Q: What does RPBE give for AlPt<sub>2</sub>Y (P6<sub>3</sub>/mmc) (compare: mixture)?
A: The electronic band gap from the Hammer–Hansen–Nørskov (RPBE) functional is 0.00 eV.

Task: estimate the HSE06 result for LiCaP7 (P213).
Answer: volume 24.1 Å³ per atom

Q: What does r2SCAN+U give for FeVO4 (P31c)?
A: The highest magnetic moment on any atom is 3.78 μB, the volume magnetization μ<sub>0M</sub> is 0.00 T and the energy by which FM order is favored over the best competing order is -18 meV per magnetic atom.
Experiment gives FeVO4 (P-1) an ordered moment of 4.51 μB (for Fe, the largest of three sites, along the ellipse's major axis, at 2 K, by neutron diffraction).

Task: estimate the r2SCAN result for BaGdO<sub>4</sub>Sc (P4/nmm).
Answer: volume 15.0 Å³ per atom

Task: estimate the r2SCAN result for CoFeGaRh (F-43m).
Answer: net spin moment 1.25 μB/atom

Q: What does PBE give for Co<sub>2</sub>LaY<sub>4</sub> (C2/c)?
A: The crystallographic density D<sub>x</sub> is 5.67 g/cc, the cohesive energy of the solid is 4.57 eV per atom and the Fermi-level density of states is 1.15 per eV per atom.

Task: estimate the r2SCAN result for FePdRhSn (I-4m2).
Answer: E<sub>form</sub> -0.30 eV per atom

Task: estimate the PBE result for B<sub>2</sub>Mn<sub>5</sub>Si (I4/mcm).
Answer: crystallographic density D<sub>x</sub> 6.79 g/cc, signed distance to the hull of all other phases (positive above) 8 meV per atom, cohesive energy of the solid 4.97 eV per atom and Fermi-level density of states 0.90 per eV per atom